γ-KNO3 | HSE06 | theoretical band gap: 5.04 eV
Sc2MnO4 (space group Fd-3m) | HSE06 | theoretical band gap: 4.48 eV
zinc-blende CdTe | DD-RSH-CAM with spin-orbit coupling | theoretical band gap: 1.67 eV; vs measured: band gap 1.44 eV (298 K)
FeCu4La4BaO13 (space group P4/m) | HSE06 | theoretical band gap: 0.00 eV
Sc2Ge2O7 (space group Fd-3m) | evGW0 | theoretical band gap: 6.96 eV
dolomite-type BaSnB2O6 | r²SCANh | theoretical band gap: 5.59 eV
CdLiBO3 (space group P-1) | rev-vdW-DF2 | theoretical band gap: 2.50 eV
elpasolite ScNaCs2F6 | HSE06 | theoretical band gap: 9.44 eV
cubic SnBaO3 | TASK | theoretical band gap: 2.45 eV; vs measured: band gap 2.95 eV (cubic perovskite, single crystal, optical transmission)
Zn2TaN3 (space group Cmc21) | HSE06 | theoretical band gap: 0.09 eV; vs measured: Zn2TaN3 (alloy, P63mc): band gap 2.4 eV (film, UV-Vis absorption)
Sc4GeS2 (space group Cmcm) | r²SCAN+rVV10 | theoretical band gap: 0.00 eV
BiScO4 (space group P2/c) | r²SCAN+rVV10 | theoretical band gap: 1.59 eV